r2SCAN+SOC predicts that MoPt2 (Immm) (-0.8% biaxial strain in the (100) plane) has a density of electronic states g(E) within roughly 0.2 eV on either side of the Fermi level of 0.602 states/eV per atom, a Fermi velocity averaged over the Fermi surface of 5.102 10⁵ m/s, a strain energy E_s of 3.408 meV atom⁻¹ and an average in-plane stress (σ_xx + σ_yy)/2 (tensile > 0) of -4.597 GPa.
r2SCAN+SOC predicts that LiRuIn2 (Fm-3m) has a volume of 16.9 A^3/atom. In the lab, it shows a volume of 16.69 Å³/atom (diffraction).
HSE12s gives Co2AlSi2 (P-3m1) (+1.5% equibiaxial strain in (10-10)) a softest optical mode frequency at q = 0 (negative if unstable) of 224.1 cm^-1.
r2SCAN gives MnAlF5 (Immm) (remark: without LO-TO splitting) a maximum zone-center phonon frequency (no LO-TO splitting) of 677 cm^-1.
HSE06 gives K2EuCdBiSb (I212121) (remark: doubtful) a calculated E_g of 0.73 eV.
HSE06 gives GaAlBAs3 (P3m1) (+1.5% equibiaxial strain in (0001)) a calculated lowest direct band-gap energy E_dir of 0.896 eV.
HSE06 gives SnMoS4 (Cm) (+3% equibiaxial strain in (100)) a calculated E_g of 0.00 eV.
MGGAC gives Ag3Cu (I4/mmm) a calculated E_g of 0.00 eV.
HSE06 gives Ag2ZnSiSSe3 (Cm) a calculated E_g of 1.57 eV.
PBEsol gives Ba2IrAgN (P4/mmm) a density of electronic states g(E) within roughly 0.4 eV on either side of the Fermi level of 0.381 states/eV per atom.
EAM (force field) predicts that L12-ordered Cu3Ag has a VRH shear modulus G of 20.07 GPa, a Young's modulus (Voigt–Reuss–Hill average) of 56.66 GPa, an elastic stiffness coefficient c11 of 116.1 GPa, an elastic stiffness coefficient c12 of 102.9 GPa, an elastic stiffness coefficient c44 of 40.37 GPa and a Poisson's ratio ν_H in the Hill approximation of 0.412.
PBEsol gives Zr6Cr3Ir2Pd (Cmmm) a total magnetic moment per atom of 0.18 Bohr magnetons per atom.
HSE06 predicts that K2TlInBr4 (P2/m) has a calculated lowest direct band-gap energy E_dir of 3.604 eV.
MACE-MPA-0 (machine-learned potential) predicts that MoPt (Amm2) has a formation enthalpy of -0.24 eV atom⁻¹.
SevenNet-0 (machine-learned potential) predicts that CaAl2As2 (R-3m) has a volume of 23.7 A^3/atom.
r2SCAN predicts that YCu3P2 (P-3m1) has a formation enthalpy of -0.65 eV atom⁻¹.
LDA gives Ga2B5N6P (R3m) a volume of 8.1 A^3/atom.
r2SCAN predicts that Ca2SnP2 (Cmc21) has a volume of 24.5 A^3/atom.
r2SCAN gives In3GaP3Sb (R3m) (+1.5% [1-100] uniaxial strain) a volume of 26.7 A^3/atom.
HSE06+D3(BJ) gives ZrSeS (Cm) a calculated E_g of 0.97 eV. Experimentally, ZrSeS (P-3m1) has a band gap of 1.46 eV (single crystal, n-type, approximate).
LDA gives Ba3S2Se (P-3m1) a calculated E_g of 2.00 eV.
EAM (force field) gives ZrTa7 (P4/mmm) a softest optical mode frequency at q = 0 (negative if unstable) of 83.04 cm^-1.
r2SCAN50 predicts that Na2HgSnS3Te (Cm) has a calculated lowest direct band-gap energy E_dir of 4.094 eV.
PBEsol predicts that SrPdAuSi2 (I-4m2) (+2.4% [110] uniaxial strain) has a calculated E_g of 0.00 eV.
PBEsol gives Pt3RhCu2Al6 (I4mm) (-2% equibiaxial strain in (001)) a softest optical mode frequency at q = 0 (negative if unstable) of 59.57 cm^-1.
r2SCAN+SOC gives Pb2SiGe3 (Cm) (at 2 GPa) a volume of 26.7 A^3/atom.
HSE12s predicts that Sc6Se3Te2O (C2/m) has a volume of 20.5 A^3/atom.
BLYP gives ZrAgGe2 (P4/nmm) a formation enthalpy of -0.25 eV atom⁻¹.
optB88-vdW predicts that CdPbF6 (R-3) has a formation enthalpy of -2.16 eV atom⁻¹.
PBEsol gives NbMo2C2 (R-3m) a volume of 11.8 A^3/atom.
r2SCAN predicts that BeCd2ZnSe4 (R3m) has a formation enthalpy of -0.74 eV atom⁻¹.
vdW-DF-cx gives Ca2VO3 (Immm) (uniaxially strained by +1.6% along [010], zero transverse strain) a maximum site-projected spin moment of 2.504 μB.